Computed values

LDA (VWN) run on bcc molybdenum, (111)-oriented surface, 5.5 Å slab finished: calculated band gap = 0.00 eV; vs experiment: bulk Mo (Im-3m): band gap = 0 eV (a metal, no gap)
PBE run on BaSrHgBi2 intermetallic (Ima2) finished: calculated band gap = 0.00 eV